Calculated properties

formula	symmetry	case	method	result	lab value
ZnPtLu₂	Fm-3m, no. 225	-	phonons alone in PBEsol, at 300 K	electron λ_mfp(300 K) 6.9 nm	-
CdGeO3 ilmenite	R-3	-	r2SCAN	conduction-band effective mass 0.22 m_e	-
Sr2ScSbO6	P21/c	-	r2SCAN	electronic dielectric constant 3.90; frequency of the lowest-lying optic mode at the zone centre 75 cm⁻¹; maximum phonon frequency ω_max at Γ (with NAC) 778 cm⁻¹; mean infrared-active phonon frequency 179 cm⁻¹	-
Zr2CdC	P63/mmc	-	r2SCAN	computed band-gap energy 0.0 eV	-
Cu₃LiS₈	C2/m, no. 12	-	r2SCAN	spectral width of the transparent region above the lowest plasmon frequency 0.34 eV; bandwidth of hyperbolic dispersion 0.04 eV; chroma in the L*a*b* color space 38; lightness L* 51; a* (CIE 1976 L*a*b*) 36; CIELAB b* 11	-
SnRaS₂	P-1, no. 2	-	r2SCAN+rVV10	net magnetic moment μ 0.0 Bohr magnetons per atom	-
InCa₂S₂Cl₃	C2/m, no. 12	-	r2SCAN	cell volume per atom 29 A^3/atom	-
KNa(BH4)2	P-4m2	-	the Bethe-Salpeter equation (on r2SCAN's bands)	E_b^BSE (lowest singlet exciton) 1.624 eV; splitting between the lowest singlet and the lowest bright exciton 0.000 meV; total oscillator strength f_tot of the first bright exciton 9.34 per nm³; lowest bright exciton oscillator strength for optimally polarised light 14.0 per nm³	-
SnYSbO₆	P312, no. 149	-	DD-r2SCANH with spin-orbit coupling	difference between the lowest direct and fundamental band gaps (E_dir − E_g) in DD-r2SCANH 0.17 eV	-
Ga₂Hg₃Te₅Br₂	P1, no. 1	-	r2SCAN+rVV10	cell volume per atom 33 A^3/atom	-
cubic Lu₂Ge₂O₇	-	-	r2SCAN	cell volume per atom 11 A^3/atom	Lu2Ge2O7 (P41212): volume 12.43 Å³/atom (diffraction)
VK₂O₂N	Cmce, no. 64	start: r²SCAN	G0W0 from r2SCAN	lowest direct QP gap from one-shot GW starting from r2SCAN 3.40 eV; E_g,dir − E_g (G0W0 on r2SCAN) 0.00 eV	-
Cu₃TaSr₂P₄	P-3m1, no. 164	-	r2SCAN+rVV10	enthalpy of formation -0.8 eV atom⁻¹	-
Zn₃AsCl₃	P-3m1, no. 164	-	the Wannier-Mott model (on r2SCAN's masses and permittivity)	Wannier exciton Bohr radius a_X 11.3 Å; exciton binding energy in the hydrogenic Wannier model 0.132 eV	-
TiLi₂N₂	P-3m1, no. 164	-	optB86b-vdW	net magnetic moment μ 0.0 Bohr magnetons per atom	-
CrVO4-type InPO₄	Cmcm, no. 63	-	derived from G0W0 from r2SCAN	computed E_g (G0W0) 5.64 eV	band gap 3.8 eV
InAg₂Mg₂	R3m, no. 160	wavelength: 300, thickness: 10	PBEsol, for the best-conducting or the mean polarisation	E_pl of the lowest plasmon mode (best-conducting or average polarization) 10.82 eV	-
CdTc2O7S	P3m1	-	r2SCAN with independent particles and HSE06's gap	electronic contribution to the relative permittivity at the independent-particle level 4.31; Abbe number V_d 9.6; spread in the absorption edge across light polarizations 0.05 eV; maximum theoretical power conversion efficiency (PCE) of a solar absorber layer 500 nm thick 2.0 %; linear absorption coefficient at a wavelength of 589 nm 0.00 per μm	-
silver subfluoride (Ag₂F)	-	-	r2SCAN+rVV10	ω_p (maximum over directions) 5.68 eV	-
ferruccite (NaBF4)	Cmcm	-	r2SCAN	electronic dielectric constant 1.75; lowest optical phonon frequency 41 cm⁻¹; maximum phonon frequency ω_max at Γ (with NAC) 1182 cm⁻¹; frequency ω for in-phase motion of sodium and its periodic copies 179 cm⁻¹	-
Ba2BiSnO6	Fm-3m	-	r2SCAN	ρ_calc 7.52 g/cm^3; decomposition energy ΔE_d (compound minus competing phases) 30 meV atom⁻¹; cohesive energy of the solid 4.87 eV atom⁻¹; DOS(E_F) 0.11 per eV per atom	-
α-MgCl₂	R-3m, no. 166	-	r2SCAN, averaged at 300 K	direction-averaged hole mass 1.61 m_e	-
ZnNa₂GeSe₄	I-4, no. 82	-	r2SCAN+rVV10	cell volume per atom 26 A^3/atom	-
Hf₂GeTe₂	R-3m, no. 166	-	r2SCAN+rVV10	cell volume per atom 26 A^3/atom	-